Calculated properties

NaNbO3 (space group Pm-3m) was studied in SevenNet-0 (machine-learned potential), where its V/N equals 12.9 A^3/atom. When it is measured, the volume is 12.24 Å³/atom (diffraction). lanarkite-type dilead molybdate was studied in DFT (PBE), where its V/N equals 18.6 A^3/atom. When it is measured, the volume is 17.19 Å³/atom (293 K, diffraction). Within DFT-LDA, ZnSnSe₂ (space group No. 140) is found to have an E_f of -0.02 eV atom⁻¹. PdMn (space group No. 12) was studied in DFT (PBE), where its magnetic moment per atom equals 0.00 μB per atom. NbCr2Si6 (space group C222) (-2% biaxial strain in the (001) plane) was studied in DFT-LDA, where its electronic density of states near the Fermi level (within about 0.2 eV) equals 0.473 states/eV per atom. clinoenstatite (MgSiO3) (space group P21/c) (-1.6% biaxial strain in the (010) plane) was studied in r2SCAN meta-GGA, where its distance from O to its farthest first-shell neighbor equals 1.677 angstrom and its strain perpendicular to the (010) plane equals 1.277 %. calcite-type cobalt carbonate (+3% uniaxial deformation along [0001]) was studied in r2SCAN meta-GGA, where its highest spin moment of any atom equals 2.591 μ_B, its strain-induced change in total energy equals 3.167 meV atom⁻¹ and its σ_uniaxial (tensile > 0) equals 3.649 GPa. γ-TiCu (space group P4/nmm) (+0.75% uniaxial strain along [110]) was studied in r2SCAN meta-GGA, where its V/N equals 14.2 A^3/atom. In the lab, unstrained TiCu (P4/nmm) shows a volume of 14.22 Å³/atom (diffraction). Within DFT (PBE), ZrHfGe₂O₈ (space group No. 82) (+0.8% biaxial strain parallel to (001)) (remark: doubtful) is found to have a harmonic mean of the directional hole effective masses of 4.457 m₀. Within r2SCAN meta-GGA, CrSi2-type tantalum digermanide (-0.5% uniaxial deformation along [0001]) is found to have an electronic density of states near the Fermi level (within about 0.2 eV) of 0.337 states/eV per atom, a strain-induced change in total energy of 0.562 meV atom⁻¹ and a σ_uniaxial (tensile > 0) of -2.066 GPa. Within DFT (PBEsol), Hf₃SiO₈ (space group No. 38) is found to have a V/N of 10.5 A^3/atom. pre-perovskite lead titanate (space group No. 87) (+1% uniaxial deformation along [001]) was studied in r2SCAN meta-GGA, where its calculated bandgap energy equals 2.70 eV.